DFT results

## ordered MoS$_{1.25}$Se$_{0.75}$ (P3m1), (0001) in-plane biaxial strain of -1%
PBE+D3(BJ) results
remark: without LO-TO splitting
maximum zone-center phonon frequency (no LO-TO splitting): 464 cm⁻¹

## AlW$_3$ (Pm-3n)
PET-OMat-S (machine-learned potential) results
remark: without LO-TO splitting
maximum zone-center phonon frequency (no LO-TO splitting): 342 cm⁻¹

## 3R-MoSe$_2$ (R3m), (0001) in-plane biaxial strain of -0.75%
PBE+D3(BJ) results
remark: without LO-TO splitting
maximum zone-center phonon frequency (no LO-TO splitting): 348 cm⁻¹
experiment: MoSe2 (bilayer, P63/mmc): highest zone-centre phonon 354 cm⁻¹ (few layers, 2 layers, 4 K, near-resonant Raman)

## ordered In$_{0.5}$Al$_{0.5}$Sb (P-4m2), (001) in-plane biaxial strain of -2.25%
PET-MAD-S 1.6 (machine-learned potential) results
remark: without LO-TO splitting
maximum zone-center phonon frequency (no LO-TO splitting): 318 cm⁻¹